DFT (r2SCAN) run on Cr3 Rb2 S4 (Cm) (remark: the magnetic order is undecided) finished: max. atomic moment = 3.17 Bohr magnetons, magnetization = 0.00 T, ferromagnetic stabilization energy relative to the lowest competing magnetic order = -202 meV per magnetic atom
DFT (r2SCAN) run on I4 In1 K1 (I222) finished: density = 3.74 g/cm³, cohesive energy (E_coh) = 2.40 eV atom⁻¹
the RPA on the volume (on PBEsol's orbitals) run on Na3PaF8 (I4/mmm) finished: equilibrium volume V0 within the random phase approximation (RPA) = 13.41 Å³ per atom; vs experimental value: volume 13.79 Å³/atom (diffraction)
DFT-PBE run on Al1 Pt3 Sc3 Si2 (P-62m) finished: atomic volume = 16.7 Å³ per atom
DFT (r2SCAN) run on B1 O6 Ta1 Th1 (Cmcm) finished: density = 7.25 g/cm³, ΔE vs. competing phases = 117 meV atom⁻¹, cohesive energy (E_coh) = 7.36 eV atom⁻¹
optB88-vdW run on La1 N1 (Pnma) finished: E_f = -1.53 eV atom⁻¹; vs experimental value: La1 N1 (rock-salt, Fm-3m): formation enthalpy -303.34 kJ/mol, or -1.572 eV/atom (298 K)
DFT (r2SCAN) run on 2H-LiTaS2 (P63/mmc) finished: magnetization M = 0.00 Bohr magnetons per atom
DFT-PBE run on Ni1 Sc6 Te2 (P-62m) finished: atomic volume = 21.8 Å³ per atom
r2SCAN+rVV10 run on BiCuI4 (Imma) finished: atomic volume = 36.8 Å³ per atom
DFT (r2SCAN) run on gamma-CsPbI3 (Pnma) finished: atomic volume = 46.6 Å³ per atom; vs experimental value: volume 47.46 Å³/atom (295 K, diffraction)
HSE06+D3 run on N1 O2 Ti1 Y1 (P212121) finished: E_f = -2.96 eV atom⁻¹
DFT (r2SCAN) run on GdRuOs (Imma) finished: max. atomic moment = 7.15 Bohr magnetons, magnetization = 1.33 T, magnitude of the spin polarisation of the Fermi-level density of states = 10 %
DFT (r2SCAN) run on Cu1 Na1 S2 Zn1 (P3m1) finished: magnetization M = 0.00 Bohr magnetons per atom
DFT (r2SCAN) run on Na3 Pd4 Tl2 (Immm) finished: magnetization M = 0.00 Bohr magnetons per atom
DFT-PBE run on Cl6 Cr1 Na1 Ni1 (P-31c) finished: E_f = -1.02 eV atom⁻¹
DFT (r2SCAN) run on Ba3 O1 Sn1 (I4/mcm) finished: modulus of rigidity = 26 GPa, elastic modulus = 63 GPa
DFT-PBE run on Te6 U1 Y2 (Immm) finished: calculated Eg = 0.00 eV
DFT-PBE run on P1 Re1 Zr1 (Pnma) finished: E_f = -0.84 eV atom⁻¹
DFT-PBE run on Ru2Os3IrZn2 (P-6m2), no spin finished: atomic volume = 14.1 Å³ per atom
DFT (r2SCAN) run on Al2 La1 Mg1 (I41/amd) finished: density = 3.64 g/cm³, ΔE vs. competing phases = 25 meV atom⁻¹, cohesive energy (E_coh) = 3.59 eV atom⁻¹, total DOS at the Fermi energy = 0.41 per eV per atom
DFT (r2SCAN) run on Ba1 Pd1 Rh1 Zn3 (P-6m2) finished: density = 7.83 g/cm³, cohesive energy (E_coh) = 3.11 eV atom⁻¹, total DOS at the Fermi energy = 0.42 per eV per atom
DD-r2SCANH with spin-orbit coupling run on Ba1 Na2 O12 P4 (P4/nbm) finished: calculated Eg = 9.89 eV
DFT (r2SCAN) run on NaSCN (Pnma) finished: density = 1.79 g/cm³, ΔE vs. competing phases = 60 meV atom⁻¹, cohesive energy (E_coh) = 4.56 eV atom⁻¹; vs experimental value: density 1.73 g/cm³ (rhombic, 293 K)
hybrid DFT (HSE06) run on K4PdSe5 (Pmma) finished: calculated lowest direct bandgap = 1.83 eV